Compound	Space group	Case	Theory	Result	experimental value
InSe2	C2/m, no. 12	-	r2SCAN with independent particles and HSE06's gap	spread in the absorption edge across light polarizations 0.22 eV; electronic contribution to the relative permittivity at the independent-particle level 9.29; photovoltaic efficiency limit for an absorber thickness of 500 nm 13.0 %; α at λ = 589 nm 14.15 per μm	-
As4BeSi2Zn	I-4, no. 82	temperature: 600, bands: hse06, doping: 19	Boltzmann transport at a constant relaxation time (r2SCAN's bands fitted to HSE06's, with spin-orbit coupling)	n-type Seebeck coefficient S (10¹⁹ cm⁻³, 600 K, CRTA) -396 uV/K; electron inertial (conductivity) effective mass at 600 K for n = 10¹⁹ cm⁻³ 0.39 mₑ; n-type complexity factor N_v*K* at 600 K and n = 10¹⁹ cm⁻³ 4.7; (S²σ)_max for electron doping (CRTA, τ = 10 fs, T = 600 K) 34.9 μW/(cm K²); maximum n-type power factor along the best axis at 600 K (τ = 10 fs) 37.7 μW/(cm K²); n-type PF_best/PF_worst at 600 K and the optimal doping for the best axis 1.3	-
Bi2Se2Te	R3m, no. 160	-	HSE06+D3	calculated E_g (direct) 0.51 eV; ρ_calc 8.12 g/cm3; energy above the convex hull of competing phases -1 meV per atom	Bi2Se2Te (tetradymite structure, R-3m): density 7.94 g/cm³ (from X-ray cell); Bi2Se2Te (alloy, R-3m): band gap 0.25 eV (ARPES at 10-80 K)
MgAuInSe3	P1	-	r2SCAN+rVV10	magnetic moment per atom 0.00 μB per atom	-
Ag2Sn2Te3	P2_1/c, no. 14	-	Meep, on r2SCAN+rVV10	ER of the wire-grid polarizer (WGP) at 248 nm 20.9 dB; optical transmission through the wire-grid polarizer (WGP) at 248 nm 44 %	-
scheelite-type strontium tungstate	-	-	Boltzmann equation in r2SCAN	r2SCAN coherence fraction κ_C/(κ_P + κ_C) at 300 K 8.10 %; max-to-min anisotropy ratio of the phonon thermal conductivity at 300 K from r²SCAN BTE calculations 1.05; minimum over directions of the lattice thermal conductivity κ_l at 300 K from r2SCAN Boltzmann transport 3.01 W/m-K; mode-averaged phonon linewidth normalized by frequency at 300 K with the r2SCAN meta-GGA 2.2 %; r2SCAN BTE lattice thermal conductivity at 300 K, averaged over x, y and z 3.11 W/m-K	thermal conductivity 3 W/(m K) (single crystal, 298 K)
MgPd6Tl	Fm-3m	-	r2SCAN, from the optical spectrum	Drude plasma frequency 4.71 eV	-
Ba2Nb2O10Te	Pbca, no. 61	-	r2SCANh, of the electrons alone, at long wavelengths	Δn 0.115; refractive index 1.914	-
zirconium trisulfide	P2_1/m, no. 11	-	rev-vdW-DF2	ρ_calc 3.75 g/cm3; energy above the convex hull of competing phases -102 meV per atom	density 3.82 g/cm³
Ta2GaC MAX phase	P63/mmc	-	r2SCAN	heat of formation -0.58 eV atom⁻¹	-
AlRbS3	Cc, no. 9	(010) surface plane	r2SCAN	ionization energy 4.72 eV	-
ordered Hf0.75Zr0.25O2	P2, no. 3	-	r2SCAN	cell volume per atom 12.3 A^3/atom	-